compound  symmetry  system  method  remark  mean atomic volume [Å³ per atom]  measured
UCuC2  P4/nmm  -  GGA-PBEsol  -  11  -
Cu₆Ta₇  R-3m, rhombohedral  -  r²SCAN  -  15  -
Pd7Sn3  C2/m  +2% biaxial strain in the (001) plane  r²SCAN  -  17  -
Y5Ge2O12  C2/m  -  SevenNet-0 (machine-learned potential)  -  13  -
HgAl2O4  P-42m  -  B3PW91  -  14  -
Sn2ZrS4Te2  P-3m1  at 6 GPa  DFT-LDA  -  21  -
AsNS2F6  C2/m  at 4 GPa  HSE06+D3  -  14  -
Sn₂AgPdCa  F222, orthorhombic  F222 ordered phase  r²SCAN  -  24  -
C₃H₆S  P2₁/c, monoclinic  at 1.5 GPa  rVV10  -  9  -
K₇RbO₄  Imm2, orthorhombic  -  GGA-PBEsol  -  26  -
Al₂Ga₃N₂P₃  Cm, monoclinic  -  GGA-PBEsol  -  16  -
Cd4SnSe5  I4/mmm  +1.5% uniaxial strain along [110]  PET-OMat-S (machine-learned potential)  -  25  -
C3H8ClNO4  P21/c  -  SCAN+rVV10  -  9  volume = 9.71 Å³/atom (293 K, diffraction)
Sn₄ZnPt₃La₂  P-4m2, tetragonal  (001) in-plane biaxial strain of +3%  r²SCAN  -  23  -
MnNa₂SiSe₄  P-4, tetragonal  -  r²SCAN  doubtful: it relaxed to a cell whose proportions differ from the given one's by over 8%  26  -
tungsten carbide  F-43m, cubic  -  BEEF-vdW  -  13  WC (P-6m2): volume = 10.38 Å³/atom (diffraction)